A neutral In vacancy defect (Vac(In)) (site 3 of 4) in Ga2In4P3As3 [Pm] (vs. pure elements, 24 atoms/cell) was studied in BLYP (remark: doubtful: it includes the strain energy of another functional's geometry), where its energy of formation equals 1.7 eV.

Within N12, Cu4Ag5 [P31m] (remark: doubtful: it includes the strain energy of another functional's geometry) is found to have a heat of formation of 0.1 eV/atom.

The (100) surface of BeCdSe2 [Pmn21] (11.7 Å film) was studied in DFT (PBEsol), where its electron affinity (EA) equals 3.8 eV.

Ti2AgCu3 [P3m1] was studied in DFT (r2SCAN), where its average DOS within approximately ±0.2 eV of the Fermi level equals 0.815 states/eV per atom.

The (10-11) facet of Sn4ZnCo2 [R-3m] (3.6-Å-thick slab) was studied in DFT (PBEsol), where its surface energy γ equals 1.0 J/m^2.

The (010) facet of ZnHgS2 [Pmc21] (20.7-Å-thick slab) was studied in DFT (r2SCAN), where its ionization potential (IP) equals 5.9 eV.

A neutral N vacancy defect (Vac(N)) in TiZrN2 [I41/amd] (vs. pure elements, 32 atoms/cell) was studied in hybrid DFT (HSE06) (remark: doubtful: it includes the strain energy of another functional's geometry), where its energy of formation equals 2.9 eV.

The (110) facet of AgAu [Pmma] (12.2-Å-thick slab) was studied in DFT (PBEsol), where its average DOS within approximately ±0.2 eV of the Fermi level equals 0.293 states/eV per atom.

Within PBEsol+DMFT, substitutional Pb on the Si site (Pb(Si)) (site 3 of 3) in Fe11Si5 [Pm-3m] (substituted fraction x = 1/10) is found to have a largest lasting magnetic moment of any d shell in the paramagnetic regime of 2.380 μB and a highest instantaneous on-site magnetic moment of the d electrons of 2.627 μB.

A neutral Sc vacancy defect (Vac(Sc)) (next to 5 Bi and 1 Te) in Bi4Sc5Te [I4/m] (supercell of 30 atoms) was studied in r²SCAN+D3(BJ), where its average DOS within approximately ±0.4 eV of the Fermi level equals 0.214 states/eV per atom.

Within hybrid DFT (HSE06), the (010) surface of YHf5N6 [C2/m] (4.8 Å film) is found to have a theoretical band gap Eg of 0.0 eV.

Within DFT (PBEsol), substitutional vanadium on the Ta site (13-fold site) in a sheet of Ta2S (V doping level: 25%) (remark: doubtful: the moment doesn't fit the electron count, so bands are partly filled on this k-mesh) is found to have a total magnetic moment per cell of 0.740 μB and a largest local magnetic moment (spin contribution) of 0.598 μB.

Mg2TeSe [P4/mmm] was studied in r²SCAN+rVV10, where its volume per atom equals 23 Å³/atom.

Ni2Co2TaZr7 [Cmm2] was studied in DFT (r2SCAN), where its average DOS within approximately ±0.4 eV of the Fermi level equals 1.068 states/eV per atom and its excess enthalpy over a mechanical mixture of Cmme Ta4CoNi and Cmme Zr4CoNi equals 12.08 meV atom⁻¹.

Substitutional In on the Cu site (In(Cu)) in chalcopyrite copper aluminum disulfide [I-42d] (substituted fraction x = 1/8) was studied in DFT (PBEsol), where its energy of substitution equals 2.1 eV.

Y substituting for Ba in BaSrSi [Pnma] (1 in 8) was studied in WC (remark: doubtful: the moment doesn't fit the electron count, so bands are partly filled on this k-mesh), where its total magnetic moment per cell equals 0.629 μB and its largest local magnetic moment (spin contribution) equals 0.068 μB.

In the lab, undoped BiTaO4 (P-1) shows a band gap of 3.06 eV (powder, UV-vis diffuse reflectance). Substitutional Ge on the Bi site (Ge(Bi)) (site 2 of 2) in triclinic bismuth tantalate (substituted fraction x = 1/4) was studied in hybrid DFT (HSE06), where its theoretical maximum gap around the Fermi energy equals 1.980 eV, its theoretical HOMO-LUMO gap equals 1.980 eV, its total magnetic moment per cell equals 1 μB and its largest local magnetic moment (spin contribution) equals 0.204 μB.

In the lab, GaCuZn2S4 (I-42m) shows a volume of 19.03 Å³/atom (299 K, diffraction). GaCuZn2S4 [I-42m] was studied in hybrid DFT (HSE06), where its volume per atom equals 19 Å³/atom.

Within DFT (r2SCAN), the (110) facet of WTiB2 [Amm2] (6.6-Å-thick slab) is found to have an average DOS within approximately ±0.2 eV of the Fermi level of 0.376 states/eV per atom.

Within DFT (r2SCAN), a neutral N vacancy defect (Vac(N)) (next to 4 In) in AlIn2N2As [P3m1] (vs. pure elements, 24 atoms/cell) is found to have an energy of formation of 1.6 eV.

The (010) facet of AlInSe2 [P-1] (5.0-Å-thick slab) was studied in TM (remark: doubtful: it includes the strain energy of another functional's geometry), where its surface energy γ equals 0.2 J/m^2.

RhPd6Pt2 [Immm] was studied in PET-OMat-S (machine-learned potential), where its B0 equals 182 GPa.

Within DFT (r2SCAN), the (10-10) facet of Sn4AgAuPd2 [P-3m1] (10.8-Å-thick slab) is found to have a surface energy γ of 0.8 J/m^2.

Substitutional Ta on the Nb site (Ta(Nb)) in Al2Co4NbTi [P-4m2] (substituted fraction x = 1/4) was studied in vdW-DF2 (remark: doubtful: it includes the strain energy of another functional's geometry), where its energy of substitution equals -0.1 eV.

A (11-20)-cut slab of Sn2Zn2LaMg2 (around 9 Å in thickness, indices relative to the ordered structure's axes) was studied in hybrid DFT (HSE06), where its average DOS within approximately ±0.2 eV of the Fermi level equals 0.322 states/eV per atom.

The (100) surface of ScZrTaO6 [P42nm] (9.6 Å film) was studied in DFT (LDA), where its electron affinity (EA) equals 4.5 eV.

Within SCAN+rVV10, B substituting for C (next to 1 Si, 2 Ti and 1 W) in WTi2SiC4 [Pm] (1 in 16) (remark: doubtful: it includes the strain energy of another functional's geometry) is found to have an energy of substitution of 1.2 eV.

Al substituting for Hf in rock-salt HfN [Fm-3m] (1 in 16) was studied in DFT (PBEsol), where its cell length a equals 4.471 Å, its average nearest-neighbor distance at the 6-coordinate dopant site equals 2.117 Å and its volumetric strain based on volume per atom equals -1.303 %.

Within MS-PBEl, Sn2Ge2RuP4 [P1] is found to have a me* of 0.21 m0.

InAuSb [F-43m] was studied in optPBE-vdW, where its average DOS within approximately ±0.4 eV of the Fermi level equals 0.553 states/eV per atom.

Within optB86b-vdW+SOC, the (100) facet of Fe2Y3B2N3 [I4/mmm] (3.4-Å-thick slab) is found to have a net magnetization of 0.4 μB/atom.

Substitutional Al on the Ge site (Al(Ge)) in A15 Mo3Ge (Al doping level: 12.5%) was studied in DFT (PBEsol), where its average DOS within approximately ±0.4 eV of the Fermi level equals 0.499 states/eV per atom.